LT-PtTiGe, +0.8% isotropic strain within the (001) plane
functional: DFT (PBE)
average volume per atom: 18.1 Å³ per atom

galena (PbS) (space group Fm-3m), +1% uniaxial strain along [110]
functional: PET-OMAD-S (machine-learned potential)
average volume per atom: 25.8 Å³ per atom
experimental value: unstrained PbS (Fm-3m): volume 25.86 Å³/atom (120 K, diffraction)

MgGeO3 (space group C2/m, #12), -2% isotropic strain within the (001) plane
functional: DFT (PBEsol)
average volume per atom: 10.5 Å³ per atom
experimental value: unstrained MgGeO3 (C2/c): volume 10.88 Å³/atom (293 K, diffraction)

Pt3PdGeSi (space group Pmma, #51)
functional: DFT (PBE)
average volume per atom: 15.4 Å³ per atom

2H-SiC (space group P63mc), -1.5% uniaxial strain along [0001]
functional: non-SCC DFTB (tight binding)
average volume per atom: 10.4 Å³ per atom
experimental value: unstrained SiC (P63mc): volume 10.34 Å³/atom (diffraction)

rock-salt HfC (space group Fm-3m)
functional: PW91
average volume per atom: 12.6 Å³ per atom

AlInO3 (space group R32, #155), uniaxially strained by +1.5% along [0001]
functional: DFT (PBEsol)
average volume per atom: 10.7 Å³ per atom

AuAg9InBi (space group Pm)
functional: DFT (PBEsol)
average volume per atom: 18.0 Å³ per atom